DFT results

r2SCAN+D4 run on HgAs2 in P-3m1 finished: calculated least direct gap = 1.22 eV
r2SCAN+U run on V2CaO4 in P2_1/c finished: calculated least direct gap = 1.24 eV [lab value: V2CaO4 (calcium ferrite type, Pnma): optical gap = 0.07 eV (polycrystal, optical conductivity)]
HSE run on Tb2PbSe4 in P2/m (remark: 4f levels left out) finished: calculated least direct gap = 2.39 eV, calculated band gap with spin-orbit coupling = 1.98 eV
HSE run on NbLi7O6 in P1 finished: calculated least direct gap = 5.62 eV, calculated band gap with spin-orbit coupling = 5.42 eV
HSE run on CsVO3 in Pbcm finished: calculated least direct gap = 4.74 eV, calculated band gap with spin-orbit coupling = 4.71 eV [lab value: optical gap = 3.37 eV (powder, indirect, Tauc plot)]
HSE run on Ti2Sc2O7 in C2/m finished: calculated least direct gap = 5.59 eV
HSE run on MnMg4Te4Se in I-4 finished: calculated least direct gap = 3.20 eV, calculated band gap with spin-orbit coupling = 3.01 eV
HSE run on Pb(HCO2)2 in P2_12_12_1 finished: calculated least direct gap = 5.23 eV, calculated band gap with spin-orbit coupling = 4.71 eV
HSE run on MgB7 in Imma finished: calculated least direct gap = 2.52 eV, density = 2.66 g/cm³, energy above competing phases = -36 meV/atom [lab value: density = 2.59 g/cm³ (MgAlB14 type, powder)]
HSE run on ZnBa2S3 in Pnma finished: calculated least direct gap = 2.95 eV, density = 4.49 g/cm³, energy above competing phases = -7 meV/atom [lab value: band gap = 3.18 eV (powder, optical absorption spectrum), density = 4.52 g/cm³ (orthorhombic, calculated from lattice parameters)]
r²SCAN run on alpha-Bi2O3 in P2_1/c finished: calculated least direct gap = 2.96 eV [lab value: Bi2O3 (β, tetragonal, P-421c): band gap = 2.58 eV]
HSE run on HgMg4S5 in R3m finished: calculated least direct gap = 2.28 eV, calculated band gap with spin-orbit coupling = 2.27 eV, density = 3.26 g/cm³, energy above competing phases = 23 meV/atom
HSE run on CaPdF4 in I4/mcm finished: calculated least direct gap = 3.44 eV
HSE run on GaAl3P4 in P-43m finished: calculated least direct gap = 2.31 eV, calculated band gap with spin-orbit coupling = 2.28 eV, density = 2.78 g/cm³, energy above competing phases = 3 meV/atom
r²SCAN run on CoRh2O4 in Fd-3m finished: calculated least direct gap = 1.03 eV
HSE run on MgBaTe2O7 in Ama2 finished: calculated least direct gap = 3.93 eV, calculated band gap with spin-orbit coupling = 3.91 eV